Calculated properties

α-V2O5 (Pmmn) by r2SCAN+U → theoretical min. direct gap 2.57 eV; vs measured: smallest direct gap 2.3 eV (powder, diffuse reflectance)
MgMnTiO4 (P4322) by r2SCAN+U → V/N 11.3 Å^3/atom
BiGa2Te4 (P4/nnc) by r2SCAN+rVV10 → κph,a (300 K, r2SCAN BTE) 1.39 W/(m K), b-axis κl at T = 300 K obtained by solving the BTE with the r²SCAN functional 1.39 W/(m K), c-axis lattice thermal conductivity at 300 K from the Boltzmann transport equation with r2SCAN 2.58 W/(m K), r2SCAN BTE mean free path Λ50 at 50% thermal conductivity accumulation at 300 K 62.7 nm, mean κ_lat at 300 K with no phonon–isotope scattering (r2SCAN phonon BTE) 1.83 W/(m K), 4-phonon to total scattering rate ratio for heat-carrying modes (phonon BTE, r2SCAN, 300 K) 7.7 %
YMo2SbO9 (C2/c) by r2SCAN+rVV10 → shear modulus of elasticity 29 GPa, Young's modulus 73 GPa
Mg3CdS4 (Pmn21) by HSE06 → theoretical min. direct gap 3.88 eV
NbMnB3 (Cmcm) by r²SCAN → maximum local magnetic moment 2.33 μB, magnetization 0.00 T, magnitude of the spin polarisation of the Fermi-level density of states 0.00 %, energy by which FM order is favored over the best competing order -19 meV per magnetic atom
KSr2BiO5 (Immm) by HSE06 → theoretical electronic band gap 2.80 eV
α-BiTaO4 by AMSET without the carriers' screening of phonons (r2SCAN's bands fitted to HSE06's, with spin-orbit coupling) → relative contribution of polar optical phonons to hole scattering in the pure crystal at 600 K 98 %, ratio of the maximum p-type power factor along the best axis to the worst-axis power factor at the same carrier concentration (AMSET, 600 K) 1.4, (S²σ)_max for hole doping along the highest-PF axis (AMSET, T = 600 K) 4.6 μW/(cm K²), AMSET electrical conductivity at 600 K for a hole concentration of 10¹⁹ cm⁻³ 2 S/cm, μp from AMSET at 600 K and 10¹⁹ holes/cm³ 1 cm²/Vs
MgMn2As2 (P-3m1) by r²SCAN → formation energy -0.56 eV atom⁻¹
Mn2FeTaO6 (R3) by HSE06 → theoretical electronic band gap 2.69 eV
orthorhombic BaGeO3 by r²SCAN → κph,a (300 K, r2SCAN BTE) 1.96 W/(m K), b-axis κl at T = 300 K obtained by solving the BTE with the r²SCAN functional 1.42 W/(m K), c-axis lattice thermal conductivity at 300 K from the Boltzmann transport equation with r2SCAN 1.07 W/(m K), r2SCAN BTE mean free path Λ50 at 50% thermal conductivity accumulation at 300 K 15.6 nm, mean κ_lat at 300 K with no phonon–isotope scattering (r2SCAN phonon BTE) 1.49 W/(m K), 4-phonon to total scattering rate ratio for heat-carrying modes (phonon BTE, r2SCAN, 300 K) 14.4 %
Ba2Sb (I4/mmm) by derived from Eliashberg theory (on r2SCAN's linear response, with PBEsol's spin-orbit correction) → thermodynamic critical field μ₀H_c(T = 0 K) 0 mT
In4PS3 (I4/mmm) by linear response in r2SCAN → electron-phonon coupling constant λ 0.97
Hg2Cd3SeS4 (I-4m2) by HSE06 → theoretical min. direct gap 1.04 eV
Tm2Ir3Ga9 (Cmcm) by r²SCAN (remark: 4f moments left out) → net magnetization 0.00 Bohr magnetons per atom
Ti4WIr3 (Im-3m) by PBEsol → bulk modulus 241 GPa
D019 ZrNi3 by r2SCAN, intrinsic part, bands filled at 300 K → collinear spin Hall conductivity from r2SCAN with spins parallel to the spin current 152 ħ/e S/cm, spin-Hall conductivity (SHC) at the r²SCAN level 290 ħ/e S/cm
Mg4In5Ga (P-1) by isotropic Eliashberg theory in r2SCAN → superconducting Tc within the isotropic approximation to Eliashberg theory 1.6 K
Cu3MgFe2O8 (C2/m), temperature: 300, grain: 20 by r2SCAN+U (remark: without scattering by electrons or spins) → phonon thermal conductivity κph in the direction where it is highest, from the Boltzmann equation with r2SCAN+U at 300 K 17.97 W/(m K), κl,avg (300 K, isotopically pure, BTE, r²SCAN+U) 16.52 W/(m K), lattice thermal conductivity along the a axis at 300 K from the Boltzmann transport equation with r2SCAN+U 13.83 W/(m K), lattice contribution to the thermal conductivity along b at 300 K (Peierls–Boltzmann equation, r2SCAN with a Hubbard U correction) 17.59 W/(m K), κph ∥ c (300 K, BTE, r2SCAN with Hubbard U) 17.41 W/(m K)
ZnGeTeO6 (P312) by r²SCAN → net magnetization 0.00 Bohr magnetons per atom
LaTiN2 (P4/nmm) by r²SCAN → net magnetization 0.00 Bohr magnetons per atom
CuCdGaS3 (Cm), (100) surface plane by r²SCAN (remark: may be polar) → surface energy σ 0.59 J/m2
Y3BeGe2 (Pnma) by r2SCAN+rVV10 → V/N 21.9 Å^3/atom
bromellite (BeO) by HSEsol → formation energy -2.95 eV atom⁻¹; vs measured: formation enthalpy -145.4 kcal/mol (α, 298 K)